When orthorhombic NbTa5Mo6 (Immm) (6 GPa) is calculated with r2SCAN, the cell parameter a is 4.511 Å, the cell parameter along the b axis is 6.378 Å, the lattice parameter c is 13.54 Å, the crystal density is 13.41 g/cm³, the average nearest-neighbour interatomic distance is 2.760 Å and the shortest Nb–neighbor distance in the first coordination shell is 2.760 Å.

We ran HSE06 on Ta2SnO6 (C2/c) (at 10 GPa) and found that its cell parameter a is 16.77 Å, its cell parameter along the b axis is 4.792 Å, its lattice parameter c is 5.397 Å, its crystal density is 8.832 g/cm³, its average nearest-neighbour interatomic distance is 1.917 Å and its shortest Ta–neighbor distance in the first coordination shell is 1.860 Å.

When rhombohedral Ag6AsPS6 (R3) (1.5 GPa) is calculated with r2SCAN, the cell parameter a is 10.55 Å, the lattice parameter c is 8.936 Å, the crystal density is 5.468 g/cm³, the average nearest-neighbour interatomic distance is 2.302 Å, the shortest As–neighbor distance in the first coordination shell is 2.278 Å and the maximum first-shell As–neighbour separation r_max is 2.278 Å.

When Hf2Zr3Se4Te6 (Cm) (-3% uniaxial strain along [100]) is calculated with r2SCAN+D3(BJ), the cell parameter a is 23.46 Å, the cell parameter along the b axis is 3.889 Å, the lattice parameter c is 9.608 Å, the crystal density is 6.658 g/cm³, the average nearest-neighbour interatomic distance is 2.742 Å and the shortest Hf–neighbor distance in the first coordination shell is 2.658 Å.

When Sc2S3 (Fddd) (at 1 GPa) is calculated with HSE06, the cell parameter a is 7.373 Å, the cell parameter along the b axis is 10.36 Å, the lattice parameter c is 21.99 Å, the crystal density is 2.945 g/cm³, the average nearest-neighbour interatomic distance is 2.550 Å and the shortest Sc–neighbor distance in the first coordination shell is 2.546 Å. Experimentally, Sc2S3 (orthorhombic, Fddd) at ambient pressure has a density of 2.91 g/cm³ (298 K).

We ran r2SCAN on Lu2O3 (Cmcm) (-1% biaxial strain in the (010) plane) and found that its cell parameter a is 3.142 Å, its cell parameter along the b axis is 10.56 Å, its lattice parameter c is 7.518 Å, its crystal density is 10.59 g/cm³, its average nearest-neighbour interatomic distance is 2.198 Å and its shortest Lu–neighbor distance in the first coordination shell is 2.167 Å. In experiments on unstrained Lu2O3 (Ia-3), the density is 9.4 g/cm³ (powder).

We ran HSE06 on In5Ga3P4As4 (Cm) (+0.5% biaxial strain in the (010) plane) and found that its cell parameter a is 13.66 Å, its cell parameter along the b axis is 8.176 Å, its lattice parameter c is 9.919 Å, its crystal density is 4.988 g/cm³, its average nearest-neighbour interatomic distance is 2.477 Å and its shortest Ga–neighbor distance in the first coordination shell is 2.396 Å.

When orthorhombic FePd3Pt5 (Imm2) (spin polarisation off) is calculated with r2SCAN, the cell parameter a is 3.868 Å, the cell parameter along the b axis is 8.249 Å, the lattice parameter c is 8.243 Å, the crystal density is 17.05 g/cm³ and the average nearest-neighbour interatomic distance is 2.686 Å.

When monoclinic Ni4CuAgIn6 (P2/m) (+0.8% uniaxial strain parallel to [100]) is calculated with r2SCAN, the cell parameter a is 5.300 Å, the cell parameter along the b axis is 8.851 Å, the lattice parameter c is 5.330 Å, the crystal density is 8.326 g/cm³, the average nearest-neighbour interatomic distance is 2.643 Å and the shortest In–neighbor distance in the first coordination shell is 2.634 Å.

When rhombohedral MnCu2TeO6 (R3) is calculated with PBEsol, the cell parameter a is 5.169 Å, the lattice parameter c is 13.35 Å, the crystal density is 6.540 g/cm³ and the average nearest-neighbour interatomic distance is 1.950 Å.

When monoclinic C5H4Br2OS2 (C2/c) is calculated with r2SCAN+D3(BJ), the cell parameter a is 14.88 Å, the cell parameter along the b axis is 7.857 Å, the lattice parameter c is 7.380 Å, the crystal density is 2.429 g/cm³, the average nearest-neighbour interatomic distance is 1.364 Å and the β (conventional cell) is 105.4 deg. When it is measured, a = 14.903, b = 7.88, c = 7.401 Å (single crystal, 100 K, single-crystal diffraction, on the paper's own axes).

When rhombohedral TlCrF6 (R-3) (-0.75% biaxial strain parallel to (0001)) is calculated with PBEsol, the cell parameter a is 5.076 Å, the lattice parameter c is 14.31 Å, the crystal density is 5.779 g/cm³, the average nearest-neighbour interatomic distance is 1.932 Å, the shortest F–neighbor distance in the first coordination shell is 1.894 Å and the maximum first-shell F–neighbour separation r_max is 1.894 Å.

When K2NiF4-type strontium orthostannate (I4/mmm) is calculated with HSE06, the cell parameter a is 4.060 Å, the lattice parameter c is 12.61 Å, the crystal density is 5.719 g/cm³ and the average nearest-neighbour interatomic distance is 2.144 Å. In experiments on it, a = 4.037, c = 12.53 Å (K2MgF4 type).

When tetragonal HfCo8 (I4/mmm) (spin polarisation off) is calculated with PBEsol, the cell parameter a is 7.508 Å, the lattice parameter c is 3.483 Å, the crystal density is 10.99 g/cm³ and the average nearest-neighbour interatomic distance is 2.368 Å.

When orthorhombic Ti6Fe5Al (Immm) is calculated with r2SCAN, the cell parameter a is 4.202 Å, the cell parameter along the b axis is 5.983 Å, the lattice parameter c is 12.60 Å, the crystal density is 6.222 g/cm³, the average nearest-neighbour interatomic distance is 2.546 Å and the shortest Fe–neighbor distance in the first coordination shell is 2.536 Å.

When monoclinic CaV2O6 (calcium metavanadate) (C2/m) is calculated with r2SCAN, the cell parameter a is 10.12 Å, the cell parameter along the b axis is 3.642 Å, the lattice parameter c is 7.142 Å, the crystal density is 3.090 g/cm³, the average nearest-neighbour interatomic distance is 1.781 Å and the β (conventional cell) is 103.6 deg. Experiment gives it a = 10.063, b = 3.674, c = 7.04 Å (powder, synchrotron X-ray diffraction, on the paper's own axes).

When trigonal HfTiBr6 (P-31m) (+3% biaxial strain parallel to (11-20)) is calculated with r2SCAN+D3(BJ), the cell parameter a is 6.803 Å, the lattice parameter c is 6.262 Å, the crystal density is 4.771 g/cm³, the average nearest-neighbour interatomic distance is 2.624 Å and the strain component in the direction normal to (11-20) is -1.181 %.

When orthorhombic Al6PSb5 (Pmmm) is calculated with r2SCAN, the cell parameter a is 3.205 Å, the cell parameter along the b axis is 7.241 Å, the lattice parameter c is 10.87 Å, the crystal density is 5.278 g/cm³, the average nearest-neighbour interatomic distance is 2.863 Å and the shortest P–neighbor distance in the first coordination shell is 2.611 Å.

When orthorhombic BeZnSeTe (Pmm2) (-1% biaxial strain parallel to (010)) is calculated with r2SCAN, the cell parameter a is 3.938 Å, the cell parameter along the b axis is 4.030 Å, the lattice parameter c is 5.629 Å, the crystal density is 5.223 g/cm³, the average nearest-neighbour interatomic distance is 2.373 Å and the shortest Te–neighbor distance in the first coordination shell is 2.437 Å.

We ran HSE06 on rhombohedral BaNiF6 (barium hexafluoronickelate(IV)) (R-3m) (+1.5% biaxial strain parallel to (0001)) and found that its cell parameter a is 7.478 Å, its lattice parameter c is 6.952 Å, its crystal density is 4.587 g/cm³, its average nearest-neighbour interatomic distance is 1.904 Å, its shortest Ba–neighbor distance in the first coordination shell is 2.810 Å and its maximum first-shell Ba–neighbour separation r_max is 2.892 Å.

When monoclinic TaW2S6 (Cm) (-0.8% uniaxial strain parallel to [010]) is calculated with r2SCAN+D3(BJ), the cell parameter a is 12.30 Å, the cell parameter along the b axis is 3.204 Å, the lattice parameter c is 9.624 Å, the crystal density is 7.513 g/cm³, the average nearest-neighbour interatomic distance is 2.411 Å and the shortest Ta–neighbor distance in the first coordination shell is 2.432 Å.

We ran PBEsol on Fe3B (I-42m) and found that its cell parameter a is 8.429 Å, its lattice parameter c is 4.144 Å, its crystal density is 8.046 g/cm³, its average nearest-neighbour interatomic distance is 2.110 Å, its shortest B–neighbor distance in the first coordination shell is 2.093 Å and its maximum first-shell B–neighbour separation r_max is 2.146 Å. Measurements on Fe3B (tetragonal, I-4) find a density of 7.3 g/cm³.

When orthorhombic V5Rh6Ni (Immm) (-2% uniaxial strain parallel to [100]) is calculated with r2SCAN, the cell parameter a is 3.779 Å, the cell parameter along the b axis is 7.207 Å, the lattice parameter c is 11.55 Å, the crystal density is 9.831 g/cm³, the average nearest-neighbour interatomic distance is 2.577 Å and the shortest Ni–neighbor distance in the first coordination shell is 2.571 Å.

We ran HSE06 on AgAlS2 (R3m) and found that its cell parameter a is 3.520 Å, its lattice parameter c is 20.65 Å, its crystal density is 4.474 g/cm³ and its average nearest-neighbour interatomic distance is 2.409 Å. When AgAlS2 (chalcopyrite, I-42d) is measured, the density is 3.94 g/cm³.